{"compound": "In2AlP3", "space_group": "Cmc21", "system": "(110) surface, 11.9 Å film", "method": "DFT-HSE06", "avg. NN distance r_NN [Å]": 2.428, "z_max − z_min of the slab's atomic positions [Å]": 11.58, "minimum atomic pair distance r_min [Å]": 2.301}
{"compound": "Ca2NbN3", "space_group": "C2/c", "system": "(110) surface, 10.8 Å film", "method": "DFT-r2SCAN", "CBM depth below vacuum [eV]": 1.1}
{"compound": "In3GaS4Te2", "space_group": "Cm", "system": "neutral vacancy on the indium sublattice (site 3 of 3), supercell of 30 atoms", "method": "AM05", "DOS near E_F (about ±0.4 eV) [states/eV per atom]": 0.185}
{"compound": "ZrAgZn2(110)", "space_group": "Fm-3m", "system": "slab thickness = 11.3 Å", "method": "DFT-HSE06", "DOS near E_F (about ±0.2 eV) [states/eV per atom]": 0.418}
{"compound": "Bi2OS2", "space_group": "Cmme", "method": "r²SCAN+D3(BJ)", "calculated maximum gap around the Fermi energy [eV]": 1.118, "calculated HOMO-LUMO gap [eV]": 1.118, "measured": "Bi2OS2 (tetragonal layered, CeOBiS2 type, P4/nmm): band gap = 0.99 eV (powder, diffuse reflectance)"}
{"compound": "TiNb2As(110)", "space_group": "I-4", "system": "slab thickness = 14.4 Å", "method": "optPBE-vdW", "DOS near E_F (about ±0.2 eV) [states/eV per atom]": 0.922}
{"compound": "Co3Cu", "space_group": "Pmmn", "method": "SevenNet-0 (machine-learned potential)", "cell volume per atom [Å³/atom]": 11}
{"compound": "Mg2La3Ga9", "space_group": "C2/m", "method": "TM", "DOS near E_F (about ±0.4 eV) [states/eV per atom]": 0.374}